DFT results

| Crystal | Symmetry | Functional | Remark | Volume [Å³ per atom] | measured |
|---|---|---|---|---|---|
| IrGe | Pnma | BLYP | - | 17 | volume = 15.37 Å³/atom (diffraction) |
| zirconium silicon sulfide | P4/nmm | revPBE | - | 17 | volume = 16.95 Å³/atom (diffraction) |
| boron antimonide | F-43m | r2SCAN | - | 18 | - |
| alpha-bismuth(III) oxide | - | PBE0 | - | 17 | volume = 16.51 Å³/atom (diffraction) |
| rock-salt potassium fluoride | - | rVV10 | - | 19 | volume = 19.11 Å³/atom (diffraction) |
| gold monoselenide | C2/m | r2SCAN+D3 | - | 24 | volume = 23.02 Å³/atom (diffraction) |
| L12 ScRh3 | - | BEEF-vdW | - | 15 | volume = 14.93 Å³/atom (diffraction) |
| romarchite (tin monoxide) | - | optB86b-vdW | - | 18 | volume = 18.13 Å³/atom (296 K, diffraction) |
| hcp Y | P63/mmc | HSE06 | - | 34 | volume = 33.79 Å³/atom (diffraction) |
| CdI2-type germanium diiodide | P-3m1 | LDA | - | 33 | GeI2 (P-6m2): volume = 32.94 Å³/atom (diffraction) |
| thiospinel zinc thiochromite | - | r2SCAN+D3 | D3 may have made this false | 18 | volume = 17.72 Å³/atom (diffraction) |
| C15 HfV2 | - | HSE06 | - | 17 | volume = 16.97 Å³/atom (diffraction) |
| theta-Fe4Al13 | C2/m | RPBE | - | 15 | - |
| δ-YH2 | Fm-3m | optB86b-vdW | - | 12 | volume = 11.71 Å³/atom (diffraction) |
| EuIn2As2 | P63/mmc | B3LYP | - | 30 | volume = 27.42 Å³/atom (90 K, diffraction) |
| bixbyite-type thallic oxide | - | PBEsol | - | 15 | volume = 14.62 Å³/atom (diffraction) |
| Na2MnGe2Se6 | I4/mcm | HSE06+D3 | D3 may have made this false | 24 | volume = 26.19 Å³/atom (153 K, diffraction) |
| chalcopyrite magnesium silicon phosphide | - | r2SCAN0 | - | 21 | volume = 20.65 Å³/atom (diffraction) |
| tetragonal lead(II,IV) oxide | - | HSE06+D3 | - | 18 | volume = 18.20 Å³/atom (293 K, diffraction) |
| cubic Laves phase ScIr2 | - | HSE06 | - | 16 | volume = 16.53 Å³/atom (diffraction) |
| perovskite erbium orthoferrite | - | PBEsol | - | 11 | volume = 11.15 Å³/atom (diffraction) |
| AgPd(IO3)3 | P-1 | r2SCAN+D4 | - | 15 | volume = 15.61 Å³/atom (173 K, diffraction) |
| Pb3Bi(PO4)3 | Cc | BEEF-vdW | - | 16 | - |
| chromium tetraphosphide | C2/c | r2SCAN+rVV10 | - | 15 | - |
| terbium manganite | Pnma | revPBE | - | 12 | volume = 11.43 Å³/atom (diffraction) |
| delafossite LaCuO2 | R-3m | PBEsol | - | 18 | volume = 18.10 Å³/atom (diffraction) |
| distorted inverse spinel lithium copper vanadate | - | PBE0 | - | 10 | volume = 10.26 Å³/atom (diffraction) |
| La2O2Te | I4/mmm | PBE | - | 23 | volume = 22.26 Å³/atom (diffraction) |
| C15 LuIr2 | - | B3LYP | - | 18 | volume = 17.25 Å³/atom (diffraction) |
| Pb7Bi4Se13 | C2/m | HSEsol | - | 28 | volume = 28.43 Å³/atom (100 K, diffraction) |
| rock-salt cesium fluoride | - | r2SCAN | - | 27 | volume = 27.11 Å³/atom (diffraction) |
| half-Heusler ZrCoSb | F-43m | optB86b-vdW | - | 19 | - |